Calculated properties

Crystal; Symmetry; System; Theory; Remark; Result; experimental value
tetragonal As2BaMn2; I4/mmm; -; PBE0; -; calculated band gap 1.69 eV; band gap = 0.86 eV (single crystal, infrared transmission)
cubic SZn; -; -; optB88-vdW; without LO-TO splitting; highest zone-center phonon 265 cm⁻¹; highest zone-centre phonon = 278 cm⁻¹ (at 16 K, by Raman scattering)
rocksalt AgBr; -; -; PBE0; -; volume 24.7 Å³ per atom; volume = 24.04 Å³/atom (diffraction)
1T-SnSe2; P-3m1; -; HSE06; -; lattice constant c 7.081 Å; c = 6.137 Å (CdI2 type (C6))
defect chalcopyrite Ga2S4Zn; I-4; -; r²SCAN+D3; -; formation energy -0.90 eV per atom; -
BiPS4; Ibca; -; r²SCAN-L; -; formation energy -0.37 eV per atom; -
orthorhombic Nb2NiO6; Pbcn; -; B3LYP; -; formation energy -2.65 eV per atom; -
tetragonal SSiZr; P4/nmm; -; r²SCANh; -; volume 17.0 Å³ per atom; volume = 16.95 Å³/atom (diffraction)
BaLa2In2Se7; Pbam; on the r2SCAN+rVV10 structure; G₀W₀@r²SCAN, plus r²SCAN's shift by spin-orbit coupling; -; calculated least direct gap 1.82 eV; -
hcp Sc; -; -; RPBE; -; "longitudinal speed of sound 5.56 km/s; transverse speed of sound 3.16 km/s; Debye temperature 354 K"; longitudinal speed of sound = 5.57 km/s, transverse speed of sound = 3.07 km/s (polycrystal, transducer transit time), Debye temperature = 360 K (hcp)
MgCu2-type Fe2Zr; -; -; revPBE+D3; -; formation energy -0.33 eV per atom; formation enthalpy = -75 kJ/mol (give or take 0.021, at 298 K, from a review of thermodynamic studies)
phenakite-type BeF4Li2; -; -; PBE+D3; -; volume 10.9 Å³ per atom; volume = 10.82 Å³/atom (diffraction)
Mn2O3; Pbca; -; HSEsol; -; volume 10.1 Å³ per atom; volume = 10.43 Å³/atom (diffraction)
η-carbide-type Ni2OTi4; -; -; HSE06+D3; -; volume 12.2 Å³ per atom; volume = 12.98 Å³/atom (diffraction)
KV2O4(IO3)3; Ima2; on the r2SCAN structure; HSE06; -; calculated band gap 2.82 eV; -
1T-NiTe2; P-3m1; -; AM05; -; volume 21.8 Å³ per atom; volume = 22.94 Å³/atom (diffraction)